Calculated properties

PBE+U run on Ta2Ni4O9 (No. 165) finished: largest spin moment on one atom = 1.790 μB
r²SCAN run on MoWNb2Se8 (No. 44) finished: calculated band gap = 0.0 eV
PBEsol run on fcc Fe (Fm-3m) (remark: not the ground state) finished: density of states within about 0.2 eV of the Fermi level = 1.611 states/eV per atom, mean Fermi velocity = 3.673 10⁵ m/s, spin polarisation near the Fermi level = 3.06 %, largest spin moment on one atom = 0.885 μB [lab value: ordered moment = 0.7 μB (γ, for Fe, neutron diffraction)]
MACE-MPA-0 (machine-learned potential) run on chalcopyrite CuInSe2 (I-42d) finished: formation energy = -0.4 eV per atom [lab value: formation enthalpy = -200 kJ/mol]
HSE06@PBE run on WSeTe (No. 186), under biaxial strain of -0.75% in the (0001) plane finished: calculated smallest direct gap = 1.902 eV
r²SCAN run on CuMn3Rb4F12 (No. 38) finished: largest spin moment on one atom = 4.610 μB
PBEsol run on AlTiSc2O6 (No. 225) finished: density = 4.252 g/cm³, mean distance to the nearest neighbour = 1.984 Å, lattice constant a = 7.413 Å, mean distance from the Sc site to its 12 nearest neighbours = 2.621 Å
PBEsol run on Ga4InP4Sb (No. 160), uniaxially strained by +0.5% along [0001] finished: energy relative to the unstrained cell = 0.197 meV/atom, uniaxial stress, positive in tension = 0.659 GPa
PBE run on Mg5Pb (R32), on the lattice of Mg5Au finished: density of states within about 0.2 eV of the Fermi level = 0.403 states/eV per atom
PBEsol run on rock-salt AgCl, +4.5% shear deformation between [001] and [110] finished: calculated band gap = 0.7 eV [lab value: unstrained AgCl (Fm-3m): band gap = 3.2 eV (indirect)]
PBE+U run on Ba2FeAl6O12 (R-3) finished: net magnetic moment = 0.2 μB per atom
r²SCAN run on Zn3MgO4 (No. 156), under biaxial strain of -0.8% in the (0001) plane finished: volume = 12 Å³ per atom
PBEsol run on SnSi6Ge7 (No. 5), under biaxial strain of +1% in the (100) plane finished: longest distance from Si to its first shell of neighbours = 2.432 Å, strain normal to the (100) plane = -0.693 %
PBE run on FeMg3B8 (No. 65), under biaxial strain of +1% in the (001) plane finished: density of states within about 0.4 eV of the Fermi level = 0.319 states/eV per atom, spin polarisation near the Fermi level = -5.24 %, largest spin moment on one atom = 1.755 μB, energy relative to the unstrained cell = 1.989 meV/atom, mean in-plane stress, positive in tension = 3.406 GPa
PBE run on SnGaCuAg5 (No. 25), uniaxially strained by +0.75% along [100] finished: lattice constant a = 4.713 Å, lattice constant b = 5.936 Å, lattice constant c = 5.078 Å, density = 9.251 g/cm³, mean distance to the nearest neighbour = 2.846 Å, shortest distance from Ga to its first shell of neighbours = 2.828 Å
PBE run on B8 FeO, uniaxially strained by +4.5% along [11-20], zero transverse strain finished: net magnetic moment = 0.0 μB per atom
Stillinger-Weber (force field) run on HgCdSeTe (No. 119) finished: elastic constant C44 = 23.17 GPa, Poisson's ratio (Hill average) = 0.315, longitudinal speed of sound in a polycrystal = 3.225 km/s, transverse speed of sound in a polycrystal = 1.676 km/s, elastic Debye temperature = 178.2 K
PET-OMat-S (machine-learned potential) run on L10 FeNi, uniaxially strained by +1.5% along [001], zero transverse strain finished: energy relative to the unstrained cell = 2.182 meV/atom, uniaxial stress, positive in tension = 4.112 GPa
TPSS run on TiSnBa2O6 (No. 123), under biaxial strain of -1% in the (001) plane (remark: doubtful) finished: mean electron effective mass = 0.68 electron masses
PBEsol0 run on cubic PbCsBr3 finished: calculated smallest direct gap = 2.987 eV
MACE-MPA-0 (machine-learned potential) run on Ti2SrPbO6 (No. 121) finished: formation energy = -2.9 eV per atom
r²SCAN run on B2 CoGa (Pm-3m), +1.6% uniaxial strain along [111] finished: volume = 12 Å³ per atom [lab value: unstrained CoGa (Pm-3m): volume = 11.98 Å³/atom (diffraction)]
PBE+U run on RbCdCrF6 (Imma) finished: formation energy = -2.9 eV per atom
PBEsol run on BiFeSrBaO6 (No. 216) (remark: not the ground state) finished: largest spin moment on one atom = 2.306 μB
SevenNet-l3i5 (machine-learned potential) run on YPtGa3 (I-4m2) finished: volume = 19 Å³ per atom
PET-OMat-S (machine-learned potential) run on Cu2Ba2PSb (No. 187), under biaxial strain of +1% in the (0001) plane finished: energy relative to the unstrained cell = 1.639 meV/atom, mean in-plane stress, positive in tension = 0.968 GPa
rigid-ion Morse (force field) run on GeO2 (Pccn), +3% biaxial strain in the (001) plane finished: volume = 17 Å³ per atom [lab value: unstrained GeO2 (P42/mnm): volume = 9.23 Å³/atom (diffraction)]
PBE run on Sc2InBN4 (No. 156) finished: lowest optical phonon at the zone centre (negative if imaginary) = -306.6 cm⁻¹
PBEsol+U run on TiSnPb2O6 (No. 6) finished: hole mass (harmonic mean over directions) = 0.717 m_e
PBEsol run on Na2HCl (No. 166), under biaxial strain of +3% in the (0001) plane finished: lowest optical phonon at the zone centre (negative if imaginary) = 123.8 cm⁻¹, mean electronic relative permittivity = 2.839, long-wavelength refractive index (mean over directions) = 1.685, birefringence (extraordinary less ordinary index) = -0.042
PBE run on VTiHf2O8 (No. 12) (remark: doubtful) finished: density of states within about 0.4 eV of the Fermi level = 0.245 states/eV per atom, spin polarisation near the Fermi level = 97.90 %
HSE06 run on Sc2Ge2Te5 (P-3m1) finished: calculated band gap = 1.0 eV